Calculated properties

According to hybrid DFT (HSE06), Zr2CrAu in No. 225 (on the lattice of Zr2MoAu) has a magnetic moment of 0.67 μB per atom.
At the AM05 level, BaCdOPo in No. 186 (+2.25% biaxial strain in the (10-10) plane) shows a computed smallest direct gap of 0.568 eV.
At the hybrid DFT (HSE06) level, ZnCdSe2 in P4/mmm (remark: without LO-TO splitting) shows a highest zone-center phonon of 173 cm⁻¹.
According to optB88-vdW, CuCdAlS3 in No. 8 (-2% biaxial strain in the (001) plane) has an energy relative to the unstrained cell of 4.490 meV/atom and a mean in-plane stress, positive in tension of -1.766 GPa.
According to DFT (r2SCAN), β-triberyllium dinitride (remark: without LO-TO splitting) has a highest zone-center phonon of 1116 cm⁻¹.
At the OFR2 level, In2Al4P3As3 in No. 156 (remark: doubtful: it includes the strain energy of another functional's geometry) shows a formation energy of -0.48 eV per atom.
According to DFT-PBEsol, CdIn2HfO6 in No. 146 (remark: without LO-TO splitting) has a highest zone-center phonon of 635 cm⁻¹.
At the hybrid DFT (HSE06) level, BaSrBeAs2 in No. 36 (remark: without LO-TO splitting) shows a highest zone-center phonon of 520 cm⁻¹.
At the hybrid DFT (HSE06) level, ordered Cd0.5Hg0.5S in No. 8 (on the lattice of MgHgS2) shows a computed band gap of 1.30 eV.
According to revM06, diindium pentatelluride (In2Te5) in No. 87 has a computed smallest direct gap of 3.225 eV.
According to GW (G0W0 from PBE), B1 barium monotelluride (+3% biaxial strain in the (110) plane) has a computed band gap of 2.50 eV.
According to DFT-PBEsol, GaAl2N3 in No. 186 (at 4 GPa) has a computed smallest direct gap of 3.307 eV. Measurements on GaAl2N3 (alloy, P63mc) find a band gap of 4.87 eV (film, optical transmittance and reflectance).
According to PBE0, BaSrZnP2 in No. 36 has a volume of 26.9 Å³ per atom.
According to evGW0@r2SCAN, CsYIn2Br6 in No. 146 (on the lattice of CsLaIn2Br6) has a computed band gap of 5.49 eV.
According to DFT-PBEsol, SrMgPO4F in No. 15 (remark: without LO-TO splitting) has a highest zone-center phonon of 1027 cm⁻¹.
According to DFT-PBEsol, ordered Hf0.5Zr0.5Hg in No. 99 has a formation energy of -0.15 eV per atom.
At the DFT (r2SCAN) level, Ba2LaRuO6 in P-1 (-0.5% biaxial strain in the (100) plane) (remark: not the ground state) shows a largest spin moment on one atom of 1.817 μB, an energy relative to the unstrained cell of 0.418 meV/atom and a mean in-plane stress, positive in tension of -0.846 GPa. In the lab, unstrained Ba2LaRuO6 (P-1) shows an ordered moment of 1.96 μB (powder, for Ru, neutron diffraction).
According to DFT-PBEsol, Rb2CdF2Cl2 in No. 139 has an electron effective mass of 0.46 electron masses.
According to PBEsol+DMFT, ZrMoSe4 in C2/m has a largest lasting moment of a d shell in the paramagnet of 1.331 μB, a largest instantaneous moment of a d shell of 2.174 μB and a mass enhancement of the quasiparticles of 2.162.
According to DFT-PBEsol, TaCu2Al in No. 99 has a lowest optical phonon at the zone centre (negative if imaginary) of 125.1 cm⁻¹, a resistivity from phonons at 300 K (in the basal plane) of 12.55 μΩ cm, a resistivity from phonons at 300 K (along c) of 15.05 μΩ cm, an electron-phonon coupling constant λ of 0.294 and an electrons' mean free path at 300 K of 9.469 nm.
According to HISS, Nb7Ge in No. 200 has a lowest optical phonon at the zone centre (negative if imaginary) of 123.4 cm⁻¹.
At the r2SCAN+D3(BJ) level, PO2 in No. 5 shows a lowest optical phonon at the zone centre (negative if imaginary) of 24.51 cm⁻¹.
According to PET-OMAD-S (machine-learned potential), Sr2Cd4AlInSi2 in C2 (at 0.5 GPa) has a lowest optical phonon at the zone centre (negative if imaginary) of 50.45 cm⁻¹.
According to hybrid DFT (HSE06), ordered Cd0.2Zn0.8S in No. 160 has a density of 4.225 g/cm³, a mean distance to the nearest neighbour of 2.362 Å, a lattice constant a of 3.892 Å, a lattice constant c of 48.02 Å and a mean distance from the S site to its 4 nearest neighbours of 2.391 Å.